DFT results

hexagonal TiMo2TaS8 (space group P-6m2), -0.8% [1-100] uniaxial strain by r2SCAN+D3(BJ) => average lateral strain 0.173 %
CO2 (space group Pnma), at 4 GPa by r2SCAN+D3(BJ) => cell volume per atom 11 Å^3/atom [experimental value: CO2 (Pa-3) at ambient pressure: volume = 14.82 Å³/atom (150 K, diffraction)]
rhombohedral Cd7Se6Te (space group R3m) by PBEsol => formation energy per atom -0.5 eV per atom
Ru4AgPt3Al8 (space group I4/mmm) by PET-OMat-S (machine-learned potential) => GH 90.78 GPa, isotropic Young's modulus in the Voigt–Reuss–Hill (VRH) scheme 233.1 GPa, elastic modulus C11 299.7 GPa, elastic modulus C12 107.5 GPa, elastic modulus C13 133.2 GPa, elastic modulus C33 269.2 GPa